DFT results

K4ZnP2 in R-3m
functional: r2SCAN
volume: 34.1 Å³ per atom
lab value: volume 34.53 Å³/atom (diffraction)

rhombohedral Cs₃W₂I₉ in R3m
functional: r²SCAN+rVV10
largest atomic moment: 1.40 μB
magnetisation: 0.08 T

tetragonal Be₂SiO₄ (beryllium silicate) in I-4
functional: r2SCAN
volume: 8.5 Å³ per atom
lab value: Be2SiO4 (R-3): volume 8.75 Å³/atom (298 K, diffraction)

trigonal K₂Ge₄O₇ in P-3
functional: r2SCAN
computed least direct gap: 3.39 eV

triclinic (PBrCl₂)(POCl₃) in P-1
functional: r²SCAN+D4
computed band gap: 3.81 eV

antiperovskite Lu₃InN in Pm-3m
functional: r²SCAN+rVV10
net moment: 0.00 μB per atom

B1 tantalum carbide
functional: r2SCAN
shear modulus: 232 GPa
Young's modulus: 567 GPa
lab value: shear modulus 216 GPa (room-temperature experiment of Brown et al. 1966), Young's modulus 537 GPa (face-centered cubic)

cubic Ir₂Si in Fm-3m
functional: r2SCAN
density: 15.52 g/cm³
energy above competing phases: 31 meV/atom
cohesive energy: 6.84 eV/atom
states at Fermi level: 0.78 per eV per atom
lab value: Ir2Si (Pnma): density 17.066 g/cm³ (X-ray)

hexagonal Ba₃ZrTe₅ in P6₃/mcm
functional: PBE
energy of formation: -1.45 eV per atom

GdHfAl6 in I4mm
functional: r2SCAN
net moment: 0.00 μB per atom

trigonal Lu₂ScAu₂ in P-3m1
functional: r2SCAN
density: 10.99 g/cm³
cohesive energy: 4.57 eV/atom
states at Fermi level: 0.848 per eV per atom

orthorhombic SrFe₂Ge₂ in Pmmn
functional: r2SCAN
volume: 18.7 Å³ per atom

orthorhombic SrEuGe₂ in Amm2
functional: r2SCAN
energy of formation: -0.75 eV per atom

orthorhombic ZrCo₂Si₅ in Cmmm
functional: PBE
computed band gap: 0.00 eV

monoclinic Mn₂ScSbO₆ in P2₁/c
functional: r²SCAN+rVV10
density: 5.57 g/cm³
energy above competing phases: 58 meV/atom
cohesive energy: 5.46 eV/atom

cubic MoRu₂Be₂₀ in Fd-3m
functional: r2SCAN
volume: 9.6 Å³ per atom